Ba3FeOsO7 (space group I4mm, tetragonal) by HSE06 hybrid DFT => bandgap calculated with the HSE06 hybrid functional 1.67 eV
strontium mononitride (space group C2/m, monoclinic) by DFT (PBEsol) => mass density 4.08 g/cc, density of states at the Fermi energy 0.42 per eV per atom
Cs2KYCl6 (space group Fm-3m, cubic) by r2SCAN meta-GGA => formation enthalpy -2.5 eV per atom
MnCoP (space group Pnma, orthorhombic), transition: Curie by PBE force theorem => force-theorem Weiss temperature 1077 K, magnon bandwidth from the magnetic force theorem 263 meV, spin-wave stiffness D from the magnetic force theorem 400 meV Å²
NaNbO3 (space group Fddd) by r2SCAN meta-GGA => net magnetization 0.0 Bohr magnetons per atom
Li7Rh2Ga (space group Imma, orthorhombic) by DFT (PBE) => formation enthalpy -0.2 eV per atom
lutetium oxyfluoride (space group R-3m, rhombohedral) by r2SCAN meta-GGA => net magnetization 0.0 Bohr magnetons per atom
MgIrSi (space group Pnma, orthorhombic) by r2SCAN meta-GGA => formation enthalpy -0.8 eV per atom
Be13Sb (space group Fm-3c, cubic) by r²SCAN+rVV10 => mass density 2.94 g/cc, energy relative to the most stable decomposition products 186 meV per atom, energy of cohesion 3.62 eV per atom, density of states at the Fermi energy 0.15 per eV per atom; vs measured: density 3 g/cm³ (NaZn13 type, directly measured density)
Gd2Pt2Pb (space group P4/mbm) by r2SCAN meta-GGA => V/N 23 Å3/atom
cadmium hafnate (space group R32, rhombohedral) by DFT (PBE) => mass density 8.30 g/cc, energy relative to the most stable decomposition products 45 meV per atom, energy of cohesion 5.74 eV per atom
KAg2F7 (space group C2/c, monoclinic) by r2SCAN meta-GGA => net magnetization 0.0 Bohr magnetons per atom
AgFe2OF5 (space group Pmma, orthorhombic) by r²SCAN+U => formation enthalpy -2.1 eV per atom
Li2Mn2O5 (space group C2/m, monoclinic) by r²SCAN+U => V/N 9 Å3/atom
RbLuS2 (space group R-3m, rhombohedral) by DD-r²SCANH with spin-orbit coupling => calculated band gap 3.9 eV; vs measured: RbLuS2 (R-3m): band gap 4.0 eV (doped, band edge in photoluminescence excitation)
KAlTe2 (space group I-42d, tetragonal) by an optimally tuned hybrid (PBE-based) => tuned short-range exact-exchange mixing parameter 39.6 %, quadratic spread of the Wannier function used to tune the functional 2.89 Å²